HSE06+D3 gives Al2 Cl2 S1 Se1 in Pm, #6 a volume per atom of 25.3 A^3/atom.

r2SCAN meta-GGA gives Ag3Au5 in Amm2 a volume per atom of 17.5 A^3/atom.

r2SCAN meta-GGA predicts that Mg2 S1 Se1 in R-3m, #166 (-3% biaxial strain parallel to (0001)) has a volume per atom of 18.1 A^3/atom.

r2SCAN+SOC predicts that La2 Mg2 Pd1 in I4/mmm, #139 (+3% biaxial strain parallel to (001)) has a volume per atom of 28.1 A^3/atom.

HSEsol predicts that Ge1 La2 Rh3 in R-3m, #166 (-3% biaxial strain parallel to (0001)) has a volume per atom of 17.6 A^3/atom.

r2SCAN-L gives Cd2 Mg1 S2 Se1 in Imm2, #44 (P = 1 GPa) a volume per atom of 25.2 A^3/atom.

DFT-LDA predicts that In4 Sb3 Se1 in Pmm2, #25 has a volume per atom of 26.3 A^3/atom.

DFT-LDA predicts that NiAs-type TiS (-3.6% [1-100] uniaxial strain) has a volume per atom of 13.7 A^3/atom. Experimentally, unstrained TiS (P63/mmc) has a volume of 15.18 Å³/atom (diffraction).

r2SCAN meta-GGA predicts that Cu1 Mg1 Ti1 Zn1 in F-43m, #216 has a volume per atom of 15.1 A^3/atom.

PET-OMat-S (machine-learned potential) gives Ru1 Ti2 Zr1 in P4/mmm, #123 a volume per atom of 17.3 A^3/atom.

r2SCAN meta-GGA predicts that Cs3 Li3 Sb2 in R-3m, #166 has a volume per atom of 40.1 A^3/atom.

r2SCAN meta-GGA gives Al3 As2 Sb1 in Imm2, #44 a volume per atom of 24.9 A^3/atom.

PET-OMat-S (machine-learned potential) predicts that Au4 Si1 in I-42m, #121 (-4.5% [110] uniaxial strain) has a volume per atom of 18.4 A^3/atom.

DFT-LDA gives KPO3 in R3m a volume per atom of 14.6 A^3/atom. When KPO3 (Pnma) is measured, the volume is 17.11 Å³/atom (diffraction).

r2SCAN-L predicts that Ga4AlP2N2Sb in Imm2 has a volume per atom of 17.4 A^3/atom.

Stillinger-Weber (force field) predicts that Cd4S3Se in Pmm2 has a volume per atom of 25.5 A^3/atom.

r2SCAN+D4 predicts that As1 P1 in P-3m1, #164 (P = 2 GPa) has a volume per atom of 21.0 A^3/atom.

DFT-LDA predicts that RbYIn2F6 in R3 (remark: doubtful: it relaxed to a cell whose proportions differ from the given one's by over 8%) has a volume per atom of 18.4 A^3/atom.

r2SCAN+D3(BJ)-ATM gives Al1 Ga1 Sc6 Si4 in C2/m, #12 a volume per atom of 18.4 A^3/atom.

HSE06 hybrid DFT gives TiCu2Al in Fm-3m (-1% biaxial strain in the (110) plane) a volume per atom of 13.4 A^3/atom. Measurements on unstrained TiCu2Al (Fm-3m) find a volume of 13.66 Å³/atom (diffraction).

GFN1-xTB (tight binding) gives B3 In1 N4 in P-43m, #215 (P = 3 GPa) a volume per atom of 8.1 A^3/atom.

GGA-PBEsol gives F2 Fe2 O1 Pb2 S2 in I4/mmm, #139 a volume per atom of 15.7 A^3/atom.

HSE06 hybrid DFT gives Ti4S5O in C2 a volume per atom of 16.5 A^3/atom.

HSE06 hybrid DFT gives Au2 Sn1 Sr1 in R-3m, #166 a volume per atom of 25.9 A^3/atom.